First-principles data

formula  symmetry  system  method  remark  result  experiment
SiSn  P3m1  -  SevenNet-0 (machine-learned potential)  -  cell volume per atom 28 Å^3/atom  -
HgPb2TeO6  Fm-3m  -  PBE  doubtful: the gap is so narrow that the bands may be inverted  average electron effective mass 0.25 m_e  -
Ni8Ge3Si  Pmm2  -0.75% uniaxial strain along [010]  r2SCAN  -  calculated energy gap 0.0 eV  -
HfCSe4  C2/m  -  PBEsol  -  theoretical density 5.818 g cm⁻³; mean distance to the closest neighbouring atom 2.077 Å; cell length a 11.79 Å; cell parameter along the b axis 6.142 Å; c lattice constant 8.324 Å; β angle of the conventional unit cell 106.4 °  -
Cd7Si  P4/mmm  -  r2SCAN  -  theoretical density 7.962 g cm⁻³; mean distance to the closest neighbouring atom 3.087 Å; cell length a 4.389 Å; c lattice constant 8.823 Å; average nearest-neighbor distance at the 12-coordinate Si site 3.089 Å  -
Cr2TiAg6F18  P-3m1  -  PBE+U  -  max. atomic spin moment m_s 2.870 μ_B  -
IrLaSi3  I4mm  -  r2SCAN  -  cell length a 4.287 Å; c lattice constant 9.872 Å; theoretical density 7.603 g cm⁻³; mean distance to the closest neighbouring atom 2.541 Å; distance from iridium to the closest atom in its first coordination shell 2.386 Å; largest Ir–ligand distance in the first coordination shell 2.392 Å  a = 4.278, c = 9.83 Å (diffraction)
MgCd2Mn3Te6  P4/mmm  at 1 GPa  PBEsol  -  cell length a 4.081 Å; c lattice constant 17.50 Å; theoretical density 6.719 g cm⁻³; mean distance to the closest neighbouring atom 2.877 Å; distance from cadmium to the closest atom in its first coordination shell 2.886 Å; largest Cd–ligand distance in the first coordination shell 2.974 Å  -
Bi2FeAlO6  P4/mmm  -  PBE  doubtful  max. atomic spin moment m_s 2.151 μ_B  -
1T-HfS2  P-3m1  +0.75% shear strain between [1-100] and [0001]  GW (G0W0@PBE)  -  calculated energy gap 1.8 eV  unstrained HfS2 (P-3m1): band gap = 1.96 eV
Sn5Si3  P3m1  -  PET-OMAD-S (machine-learned potential)  -  elastic tensor component C44 8.67 GPa  -
Zr2CaSrO6  Cmmm  -  rigid-ion Morse (force field)  -  lowest optical phonon frequency at Γ (imaginary shown as negative) -45.47 cm⁻¹  -
AlIn2ScO6  R3  -  r2SCAN  -  E_f -2.7 eV atom⁻¹  -
Al4P3As  R3m  +4.5% shear strain between [0001] and [11-20]  r2SCAN  -  m_h* (harmonic average over directions) 0.357 m_e  -
Sn2In3Pt3  Pmm2  +1% biaxial strain in the (100) plane  PBE  doubtful: the k-mesh, or the interpolation on it, may be too coarse  strain energy 1.104 meV per atom; average in-plane normal stress (+ tensile, − compressive) 1.054 GPa  -
rock-salt TiN  Fm-3m  -  MACE-MPA-0 (machine-learned potential)  -  shear modulus (VRH average) 163.9 GPa; Young's modulus E in the Hill approximation 401.4 GPa; elastic tensor component C11 542.7 GPa; elastic tensor component C12 92.24 GPa; elastic tensor component C44 132.3 GPa; ν (Hill average) 0.224  shear modulus = 210 GPa (polycrystal, 298 K), Young's modulus = 340 GPa, C11 = 625 GPa (cubic), C12 = 165 GPa (cubic), C44 = 163 GPa (cubic), Poisson's ratio = 0.19 (cubic)
Al3GaZn2O8  Cm  +2.4% biaxial strain in the (100) plane  PBEsol  -  average electron effective mass 0.28 m_e  -
tetragonal BaTiO3  P4mm  -  PBE  -  E_f -3.1 eV atom⁻¹  formation enthalpy = -1659.8 kJ/mol (298 K)
wurtzite SiGe  -  -  LAK  doubtful: it includes the strain energy of another functional's geometry  E_f 0.1 eV atom⁻¹  -
Co4HfZrSi4  C2/m  +1% biaxial strain in the (100) plane  optB88-vdW  -  electronic DOS in a window of about ±0.2 eV centered on the Fermi energy 0.566 states/eV per atom  -
VTaN2  Imm2  -  PET-OMAD-S (machine-learned potential)  -  cell volume per atom 10 Å^3/atom  -
RbIF2  R-3m  -  r2SCAN  doubtful: it includes the strain energy of another functional's geometry  E_f -2.0 eV atom⁻¹  -
Li5SbO5  C2/m  -1.5% uniaxial strain along [001]  GLLB-SC  doubtful  m_h* (harmonic average over directions) 1.448 m_e  -
TiZrMn2O6  R3  +0.75% biaxial strain in the (0001) plane  PBE  -  calculated energy gap 1.3 eV  -
GeSn3C4  R3m  -  optB88-vdW  -  E_f 1.0 eV atom⁻¹  -
Mn3Fe3Ni2  P4mm  -  SevenNet-0 (machine-learned potential)  -  shear modulus (VRH average) 90.82 GPa; Young's modulus E in the Hill approximation 244.5 GPa; elastic tensor component C11 305.6 GPa; elastic tensor component C12 237.4 GPa; elastic tensor component C13 241.0 GPa; elastic tensor component C33 340.8 GPa  -
SnCaF4  P4/nmm  on the lattice of CaGeF4  HSE06@PBE  -  calculated energy gap 3.7 eV  -
TiPbN2  P4/nmm  -  rSCAN  doubtful: it includes the strain energy of another functional's geometry  E_f -0.8 eV atom⁻¹  -
Mg2SnSiO6  R3  on the lattice of Mg2GeSiO6  PBE  -  calculated direct band gap 3.819 eV  -
Co2CaO4  Pnma  +1% uniaxial strain along [100], other dimensions held  HSE06  -  calculated direct band gap 3.479 eV  -
Mo3WO8  P-6m2  +2% uniaxial strain along [1-100]  HSE06@PBE  -  calculated direct band gap 1.913 eV  -
Nb2TiCN2  P3m1  -1.2% uniaxial strain along [11-20]  r2SCAN  -  cell volume per atom 10 Å^3/atom  -